Calculated properties

Crystal & Space group & System & experiment & Theory & Remark & Result \\
\hline
AsCl$_{5}$Fr$_{2}$ & I4mm, tetragonal & +1.5% biaxial strain parallel to (001) & - & HSE06 & - & theoretical direct band gap 4.388 eV \\
BiIr2SbP2 & P2_1 & - & - & MS2 & doubtful: it includes the strain energy of another functional's geometry & formation enthalpy -0.42 eV per atom \\
AlGaN$_{2}$ & Pmmn, orthorhombic & [010], [001] shear strain component = +3% & - & r²SCAN & - & softest optical mode frequency at q = 0 (negative if unstable) 168.4 1/cm; average lattice thermal conductivity at 300 K 17.86 W/mK; direction-averaged lattice contribution to the thermal conductivity at 300 K with every element isotopically pure 17.97 W/mK \\
Ga$_{3}$PdSc$_{2}$ & P3m1, trigonal & - & - & PBEsol & - & bulk modulus 89 GPa \\
AlAuCuZn & F$\bar{4}$3m, cubic & - & - & r2SCAN+rVV10 & - & formation enthalpy -0.21 eV per atom \\
Ba$_{4}$SSe$_{3}$ & R$\bar{3}$m, rhombohedral & - & - & SevenNet-l3i5 (machine-learned potential) & - & softest optical mode frequency at q = 0 (negative if unstable) 41.97 1/cm \\
MoRuTaV & P4mm, tetragonal & - & - & PBEsol & - & direction-averaged ρλ 13.71 10⁻¹⁶ Ω m²; ρλ figure of merit for basal-plane transport 13.86 10⁻¹⁶ Ω m²; out-of-plane (c-axis) ρλ product 13.43 10⁻¹⁶ Ω m²; Poisson's ratio (Voigt–Reuss–Hill average) 0.316; longitudinal acoustic velocity (polycrystalline average) 5.771 km/s; shear sound speed (polycrystalline) 2.996 km/s \\
Ba$_{2}$O$_{6}$TiZr & Fm$\bar{3}$m, cubic & - & - & PBEsol & - & bulk modulus 172 GPa \\
Ba$_{2}$GeTe$_{4}$ & P2$_{1}$/m, monoclinic & - & - & HSE06 & - & V/N 38.8 Å³/atom \\
CsIn$_{2}$KPb$_{2}$ & P4mm, tetragonal & [100], [001] shear strain component = +2.25% & - & r²SCAN & - & softest optical mode frequency at q = 0 (negative if unstable) 25.20 1/cm \\
AlAs$_{2}$Ga & Pmc2$_{1}$, orthorhombic & - & - & r²SCAN & - & V/N 22.8 Å³/atom \\
F$_{6}$SrTe & Fm$\bar{3}$m, cubic & - & - & WC & - & theoretical direct band gap 4.449 eV \\
Sn2S3Te & P3m1 & - & - & rVV10 & - & formation enthalpy -0.34 eV per atom \\
F$_{6}$LiRu & P312, trigonal & +1% biaxial strain parallel to (11$\bar{2}$0) & - & vdW-DF-C09 & - & V/N 11.9 Å³/atom \\
Li$_{3}$Tl & Fm$\bar{3}$m, cubic & +1% biaxial strain parallel to (111) & - & HISS & - & DOS within ~0.2 eV of E$_{F}$ 0.340 states/eV per atom; mean Fermi velocity ⟨v$_{F}$⟩ 9.828 10⁵ m/s; ΔE vs. the undeformed cell 0.696 meV/atom; mean in-plane normal stress in the tension-positive convention 0.624 GPa \\
NNbO$_{2}$Sr & I4cm, tetragonal & uniaxially strained by +1% along [110], zero transverse strain & - & SevenNet-l3i5+D3(BJ) (machine-learned potential) & without LO-TO splitting & highest optical phonon frequency at Γ 888 1/cm \\
Ag$_{5}$Ti & P4/mmm, tetragonal & constrained to the HfAg$_{5}$ lattice & - & LDA & - & DOS within ~0.2 eV of E$_{F}$ 0.717 states/eV per atom; largest local spin magnetic moment μ$_{spin}$ 0.000 μB \\
GeS$_{5}$SeSn$_{2}$ & P3m1, trigonal & - & - & mTASK & - & theoretical direct band gap 1.613 eV \\
BiCdInMg & Pmmm, orthorhombic & uniaxial strain ∥ [001]: -1.6% & - & r2SCAN+SOC & - & DOS within ~0.2 eV of E$_{F}$ 0.378 states/eV per atom; mean Fermi velocity ⟨v$_{F}$⟩ 9.386 10⁵ m/s \\
bismuth orthoniobate (BiNbO$_{4}$) & Cmc2$_{1}$, orthorhombic & - & BiNbO4 (phase not stated): band gap 2.6 eV & HSE06 & - & theoretical energy band gap 3.63 eV \\
InN$_{4}$ScY$_{2}$ & P4/mmm, tetragonal & +3% equibiaxial strain in (001), other strain components zero & - & LDA & - & ΔE vs. the undeformed cell 29.79 meV/atom; mean in-plane normal stress in the tension-positive convention 11.28 GPa \\
Mg$_{2}$Pb$_{3}$S$_{5}$ & R$\bar{3}$m, rhombohedral & - & - & r²SCAN & without LO-TO splitting & highest optical phonon frequency at Γ 324 1/cm \\
strontium dihydride (SrH$_{2}$) & Fm$\bar{3}$m, cubic & - & SrH2 (P63/mmc): bulk modulus 42.4 GPa (extrapolated to zero pressure from above about 7 GPa, at room temperature, by x-ray diffraction under compression, on a powder) & PBEsol & - & bulk modulus 38 GPa \\
AsLa$_{2}$Te & R$\bar{3}$m, rhombohedral & -1% biaxial strain parallel to (11$\bar{2}$0) & - & HSE06 & - & softest optical mode frequency at q = 0 (negative if unstable) 99.93 1/cm \\
AgNi$_{7}$ & Fm$\bar{3}$m, cubic & - & - & HSE06 & doubtful & V/N 12.2 Å³/atom \\
GdSF & P4/nmm & - & - & vdW-DF2 & - & formation enthalpy -3.28 eV per atom \\
Mo$_{2}$S$_{5}$SeW & P3m1, trigonal & - & - & PBEsol & - & effective mass of electrons 0.62 mₑ \\
AlLaSe$_{2}$ & Pmn2$_{1}$, orthorhombic & - & - & PBEsol & - & shear sound speed (polycrystalline) 2.652 km/s; Θ$_{D}$ (elastic) 306.1 K \\
wurtzite zinc(II) oxide & P6$_{3}$mc, hexagonal & -0.8% biaxial strain parallel to (10$\bar{1}$0) & unstrained ZnO (adamantine, P63mc): band gap 3.3 eV (300 K) & HSE06 & - & theoretical direct band gap 2.345 eV \\
AlV$_{5}$ & Cmmm, orthorhombic & at 5 gigapascals & - & r²SCAN & - & V/N 13.2 Å³/atom \\
Ca4P2ClBr & P2/m & - & - & PET-OMAD-S+D3(BJ) (machine-learned potential) & - & softest optical mode frequency at q = 0 (negative if unstable) 82.00 1/cm \\
Sc$_{2}$TaZn$_{6}$ & P6/mmm, hexagonal & - & - & optB88-vdW & - & DOS within ~0.2 eV of E$_{F}$ 0.589 states/eV per atom \\